tetragonal Hf2SrBaO6 (P4/mmm), -2% [010] uniaxial strain / PBE+D3(BJ)-ATM / average electron effective mass: 0.47 m_e
tetragonal Ti2HfBa3O9 (P4mm) / DFT (PBE) (remark: doubtful) / m_h* (harmonic average over directions): 1.206 m_e
monoclinic MoSnZr2S8 (P2/m) / rVV10 / heat of formation: -1.11 eV/atom
monoclinic GaInSc2O6 (Cm) / DFT (PBEsol) / cell volume per atom: 11.8 Å³/atom
cubic Sc2MgO4 (Fd-3m) / PW91 / cell volume per atom: 12.2 Å³/atom
rock-salt LaTe (Fm-3m), -1.5% biaxial strain in the (110) plane / WC / cell volume per atom: 32.5 Å³/atom [experiment: unstrained LaTe (Fm-3m): volume 33.32 Å³/atom (diffraction)]
rhombohedral TiBaO3 / RPBE (remark: doubtful: it includes the strain energy of another functional's geometry) / ΔE relative to Amm2: -0.88 meV per atom
SnSe, 2D sheet, at the lattice parameters of GeSe / HSE06@PBE / EA: 3.00 eV
NiSbS3 (C2/m) / DFT-LDA (remark: doubtful: it includes the strain energy of another functional's geometry) / heat of formation: -0.27 eV/atom
monoclinic AlGaInAs3 (Cm) / DFT (PBE) / cell volume per atom: 25.5 Å³/atom
tetragonal GeSb2Se4 (I-4m2), at 3 gigapascals / DFT (PBEsol) / cell volume per atom: 24.2 Å³/atom
tetragonal TaYO4 (P-4m2) / HSE06@PBE / theoretical band gap: 4.39 eV [experiment: TaYO4 (phase not stated): optical gap 5.2 eV (luminescence excitation spectrum)]
rhombohedral ordered Cd0.5Zn0.5Te (R3m), +1.12% [1-100]/[11-20] shear strain / HSE06@PBE / theoretical smallest direct gap: 1.507 eV
monoclinic NbTaLiNaO6 (C2), +2% biaxial strain parallel to (100), zero out-of-plane strain / HSE06@PBE / theoretical smallest direct gap: 5.869 eV
trirutile CrLi2F6 / PBE+U / lattice constant a: 4.658 angstrom / unit cell dimension c: 9.009 angstrom
monoclinic ordered Mg0.875Zn0.125O (P2/m) / PBE+D3(BJ) / average electron effective mass: 0.33 m_e